Simulation summary

compound & space group & system & experiment & method & result \\
\hline
orthorhombic Co1 Pd1 Sc1 & Imma & - & - & MACE-MPA-0 (machine-learned potential) & lowest zone-center optical phonon frequency (negative if imaginary) -31.48 1/cm \\
ZnCr2Se4 & Fd-3m & -2.4% uniaxial strain along [111], other dimensions held & unstrained ZnCr2Se4 (Fd-3m): ordered moment 3 μB (for Cr, 4.2 K) & DFT (PBE) & largest atomic spin magnetic moment 2.819 μB; E(ε) − E(0) 5.140 meV/atom; stress along the uniaxial loading direction (positive for tension) -2.987 GPa \\
cubic As1 In1 Ir1 & F-43m & - & - & DFT (PBE) & calculated E$_{gap}$ 0.00 eV \\
cubic Cl6 Mo1 & Im-3m & - & - & r2SCAN+rVV10 & formation energy -0.92 eV atom⁻¹ \\
trigonal Al2 Ga1 N4 Sc1 & P3m1 & - & - & DFT (PBE) & ε$_{s}$ 10.9 \\
InGa3TeSe3 & P3m1 & - & - & PET-OMAD-S+D3(BJ) (machine-learned potential) & G$_{Hill}$ 19.25 GPa; aggregate Young's modulus Y (VRH) 49.06 GPa; C11 79.64 GPa; C12 26.14 GPa; C13 15.85 GPa; C33 57.62 GPa \\
orthorhombic Hf1 N2 Nb1 & Ama2 & - & - & DFT (PBE) & average volume per atom 11.2 Å³ per atom \\
tetragonal F4 Sn1 Sr1 & P4/nmm & - & - & rev-vdW-DF2 & reciprocal of the direction-averaged inverse hole effective mass 2.251 m_e \\
GeSi3O8 & P3 & - & - & MACE-MPA-0 (machine-learned potential) & average volume per atom 16.8 Å³ per atom \\
HfNbRu2Mo4 & P4/mmm & - & - & AM05 & mean density of states in a window of roughly ±0.2 eV centred on E$_{F}$ 1.100 states/eV per atom \\
delafossite AgInO2 & R-3m & -1.2% biaxial strain in the (10-10) plane & unstrained AgInO2 (R-3m): volume 14.63 Å³/atom (diffraction) & DFT (PBEsol) & average volume per atom 14.5 Å³ per atom \\
Ga4AlP5 & Imm2 & -1.2% biaxial strain in the (001) plane & - & DFT (PBE) & reciprocal of the direction-averaged inverse hole effective mass 0.233 m_e; E(ε) − E(0) 2.684 meV/atom; mean in-plane stress σ$_{∥}$ (positive = tensile) -1.647 GPa \\